DFT (PBEsol) gives WAsO5 (space group Pnma, orthorhombic) a volume of 15 Å³ per atom.
DFT (PBE) gives Ag2Te (space group F-43m, cubic) (at 2 gigapascals) a volume of 24 Å³ per atom. As measured, Ag2Te (P21/c) at ambient pressure has a volume of 22.56 Å³/atom (297 K, diffraction).